RbWOBr4 (space group C2/m) by r2SCAN => highest magnetic moment on any atom 0.40 Bohr magnetons, μ_0M 0.00 T, min(E_non-FM) − E_FM -1 meV per magnetic atom
dolomite-type MnSnB2O6 by HSE06 (on a learned potential's structures, which DFT didn't relax again where its forces were small, with any size correction from that potential's own relaxations, and in HSE06's lattice) (remark: here with no correction for the supercell's size) => HSE06 migration barrier of interstitial Cu along the lowest-energy path 0.155 eV
hexagonal Ti3C2As (space group P63/mmc), (0001) face by PBEsol => surface energy σ 1.70 J/m^2
Bi2Ge3O9 (space group P63/m) by HSE06 (on a learned potential's structures, which DFT didn't relax again where its forces were small, with any size correction from that potential's own relaxations, and in HSE06's lattice) => HSE06 migration barrier of interstitial Cu along the lowest-energy path 0.364 eV
orthorhombic WB, dilute Cu impurity by r2SCAN => solution energy of Cu 0.97 eV, E_sol(Cu) at the solubility limit 0.97 eV, lattice volume change per dissolved copper atom -2.0 Å3, change in heat of solution ΔH_sol on going from the elemental reference to saturation 0.00 eV
orthorhombic MnLi2N2 (space group Ibam), hydrogen in an interstitial position by r2SCAN => binding energy of an extra hydrogen atom to the host lattice -0.38 eV, volume occupied by a single inserted H atom 5.1 Å3, change in total cell magnetisation on addition of one hydrogen atom 1 Bohr magnetons
monoclinic Hf7LuSr8N16 (space group C2/m) by r²SCANh => total magnetic moment per atom 0.00 μ_B/atom
cubic Ti3Ca24GeO32 (space group Pm-3m), (100) face by r2SCAN => surface energy σ 0.71 J/m^2
triclinic Cu13Si2 (space group P-1), (031) face by r2SCAN => workfunction 4.89 eV
hexagonal Au2Mg5 (space group P63/mmc), neutral magnesium vacancy, Mg-rich by r2SCAN => E_form 1.26 eV
monoclinic IrSb2 (space group P21/c) by HSE06 => calculated energy band gap 0.77 eV [lab value: band gap 0.98 eV (polycrystal, from high-temperature transport measurements)]
rhombohedral Sn2SrP2 (space group R-3m), (0001) face by the study of adsorption in HSE06+D4 (starting from r²SCAN+rVV10's structures) (remark: at this coverage) => ΔE_H* (HSE06+D4) 1.11 eV